Calculated properties

NaCl-type TbN by HSEsol => volume 14.6 Å3/atom; vs experiment: volume = 15.01 Å³/atom (diffraction)
Ba2HgS5 (Pnma), on the r2SCAN+rVV10 structure by B3LYP => theoretical E<sub>gap</sub> 3.08 eV
cubic SrTiO<sub>3</sub> by DFT-LDA => second-order elastic constant C<sub>33</sub> 384 GPa, second-order elastic constant C<sub>44</sub> 119 GPa, second-order elastic constant C<sub>66</sub> 119 GPa; vs experiment: C44 = 123.6 GPa (cubic, single crystal)
NaSmP<sub>2</sub>S<sub>6</sub> (P2<sub>1</sub>/c) by revTPSS => volume 22.3 Å3/atom; vs experiment: volume = 21.80 Å³/atom (diffraction)
Na<sub>3</sub>WO<sub>4</sub>Cl (P4/nmm) by optB86b-vdW => volume 16.7 Å3/atom; vs experiment: volume = 16.83 Å³/atom (293 K, diffraction)
LaOs2 (P63/mmc) by B3LYP => formation energy per atom -0.15 eV/atom
alpha-NiS (P6<sub>3</sub>/mmc) by vdW-DF-cx => second-order elastic constant C<sub>33</sub> 232 GPa, second-order elastic constant C<sub>44</sub> 12.4 GPa, second-order elastic constant C<sub>66</sub> 22.0 GPa
Ba<sub>3</sub>Gd<sub>2</sub>P<sub>4</sub>S<sub>16</sub> (Pbcn) by vdW-DF3-opt2 (remark: in its own antiferromagnetic order) => net magnetization 0.00 Bohr magnetons per atom
tetragonal EuVO<sub>4</sub> (I4<sub>1</sub>/amd) by r2SCAN meta-GGA => net magnetization 1.00 Bohr magnetons per atom
zinc-blende InSb (F-43m), geometry: r2SCAN-rVV10 by G0W0 from r²SCAN => theoretical smallest direct band-gap energy E<sub>g</sub>,dir 0.25 eV; vs experiment: band gap = 0.18 eV (sphalerite, at Γ)
C15 TaV<sub>2</sub> by MS2 => site-resolved spin magnetic moment of Ta 0.00 μB, site-resolved spin magnetic moment of V 0.00 μB
PbCuAsS3 (Pmn21), on the r2SCAN structure by HISS => theoretical E<sub>gap</sub> 2.02 eV; vs experiment: band gap = 1.31 eV (orthorhombic)
Ca<sub>5</sub>(BO<sub>3</sub>)<sub>3</sub>F (Cm) by HSE06+D3 => formation energy per atom -3.18 eV/atom
Li<sub>2</sub>MoO<sub>3</sub>(TeO<sub>3</sub>) (P2<sub>1</sub>/c) by DFT (PBE) => lattice parameter a 5.417 Å, b-axis length 13.373 Å, lattice constant c 8.535 Å, β angle 124.64 °
Li<sub>2</sub>Pd<sub>3</sub>B (P4<sub>3</sub>32) by LAK => lattice parameter a 6.898 Å; vs experiment: a = 6.753 Å (diffraction)
SrB<sub>6</sub> (Pm-3m) by r2SCAN meta-GGA => volume 10.5 Å3/atom
alpha-Al<sub>2</sub>O<sub>3</sub> (R-3c) by PBE+D3 => P-wave velocity 10.6 km/s, transverse sound velocity 6.23 km/s, Debye temperature (Θ<sub>D</sub>) 1001 K; vs experiment: longitudinal speed of sound = 10.84 km/s (corundum), transverse speed of sound = 6.24 km/s (sapphire, single crystal, average over crystal directions), Debye temperature = 1000 K (sapphire, approximate value)
CsGdHgSe<sub>3</sub> (Cmcm) by r2SCAN meta-GGA => volume 32.3 Å3/atom; vs experiment: volume = 30.58 Å³/atom (153 K, diffraction)
monoclinic HfO<sub>2</sub> (P2<sub>1</sub>/c), at the r²SCAN equilibrium geometry by an optimally tuned hybrid with spin-orbit coupling => theoretical smallest direct band-gap energy E<sub>g</sub>,dir 6.46 eV; vs experiment: smallest direct gap = 5.61 eV (monoclinic, powder, 300 K, diffuse reflectance)
rhombohedral Ni<sub>3</sub>S<sub>2</sub> by DFT (PBE) => P-wave velocity 5.83 km/s, transverse sound velocity 3.07 km/s, Debye temperature (Θ<sub>D</sub>) 428 K
Ag<sub>2</sub>WO<sub>4</sub> (Pnn2) by PBE0 => volume 14.3 Å3/atom
defect chalcopyrite CdIn<sub>2</sub>Te<sub>4</sub> by HSE06 hybrid DFT => formation energy per atom -0.51 eV/atom
Ba<sub>2</sub>ZnWO<sub>6</sub> (Fm-3m), at the r²SCAN equilibrium geometry by DD-r²SCANH with spin-orbit coupling => theoretical smallest direct band-gap energy E<sub>g</sub>,dir 5.30 eV
NbI5 (P-1) by optB88-vdW => lattice parameter a 7.046 Å, b-axis length 7.639 Å, lattice constant c 10.387 Å, unit-cell parameter α 108.92 °, β angle 90.92 °, γ 116.32 °; vs experiment: a = 7.591, b = 10.322, c = 6.977 Å (X-ray diffraction, on the paper's own axes)
Na3Sn2ClF6 (R-3c) by vdW-DF3-opt2 => formation energy per atom -2.50 eV/atom
BaNiF4 (Cmc21) by DFT (PBE) => volume 15.2 Å3/atom; vs experiment: volume = 14.59 Å³/atom (296 K, diffraction)
CrCl2 (Pnnm) by MS2 (remark: in its own antiferromagnetic order) => net magnetization 0.00 Bohr magnetons per atom
hexagonal LaBr<sub>3</sub> (P6<sub>3</sub>/m), geometry: r2SCAN-rVV10 by HISS => theoretical E<sub>gap</sub> 5.10 eV; vs experiment: band gap = 5.9 eV
KSb (P2<sub>1</sub>/c) by revPBE+D3 => theoretical E<sub>gap</sub> 0.80 eV; vs experiment: band gap = 0.9 eV
NaCl-type RbBr by r2SCAN meta-GGA => bulk modulus K 14 GPa; vs experiment: bulk modulus = 13 GPa (rocksalt, 293 K)
rock-salt LiI by AM05 => volume 26.7 Å3/atom; vs experiment: volume = 27.00 Å³/atom (diffraction)
YLF (LiYF<sub>4</sub>) by r2SCAN meta-GGA => volume 11.9 Å3/atom; vs experiment: volume = 11.93 Å³/atom (diffraction)